vacancy-ordered double perovskite cesium tellurium chloride (111), film thickness 18.1 Å
functional: PBEsol+D3
E_vac − E_CBM: 3.4 eV

MgZnSe2, (11-20) film, about 8 Å thick
functional: optB88-vdW
E_vac − E_CBM: 3.8 eV

wurtzite zinc selenide (10-10), film thickness 14.0 Å
functional: GGA-PBE
E_vac − E_CBM: 4.2 eV
measured: ZnSe (F-43m): electron affinity = 4.1 eV

SiSSe (space group P3m1), 2D sheet, 3-layer slab
functional: optB88-vdW
remark: doubtful
E_vac − E_CBM: 6.0 eV

β-gallium oxide (100), film thickness 6.1 Å
functional: PBE0@PBE
E_vac − E_CBM: 4.3 eV
measured: electron affinity = 4 eV (single crystal, (100) face, photoemission spectroscopy)

LiCl (lithium chloride), (110) slab, t ≈ 7 Å, outermost Li atoms replaced with Cu
functional: GGA-PBEsol
E_vac − E_CBM: 4.0 eV

ZrSnS4 (space group P2/m), sheet, 3 layers
functional: PBE+D3(BJ)
E_vac − E_CBM: 6.4 eV

Y2TeO6 (space group R-3), (10-11) surface, 4.9 Å film
functional: GGA-PBEsol
E_vac − E_CBM: 2.9 eV

Al3P2As (11-20) (space group P3m1), film thickness 3.9 Å
functional: AM05
E_vac − E_CBM: 3.5 eV

Ca2Ge (space group Pnma), (010) surface, 9.6 Å film
functional: r²SCAN
E_vac − E_CBM: 2.6 eV

CdHg2S3 (11-20) (space group P3m1), film thickness 4.2 Å
functional: GGA-PBE
E_vac − E_CBM: 4.1 eV

BiScSeTe2, neutral Te vacancy (next to 1 Bi and 2 Sc) in a sheet, 20-atom cell
functional: HSE
remark: doubtful
E_vac − E_CBM: 4.4 eV

GaAlNAs (11-20) (space group P3m1), film thickness 7.1 Å
functional: GGA-PBEsol
E_vac − E_CBM: 4.5 eV

InGa2P3 (100) (space group I-4m2), film thickness 5.9 Å
functional: HSE06@PBE
E_vac − E_CBM: 4.7 eV

In2SeS (space group R3m), sheet, 4 layers
functional: HSE06@PBE
remark: doubtful
E_vac − E_CBM: 4.3 eV

ordered Cd0.5Hg0.5S0.5Se0.5 (11-20) (space group R3m), film thickness 8.6 Å
functional: GGA-PBE
E_vac − E_CBM: 4.6 eV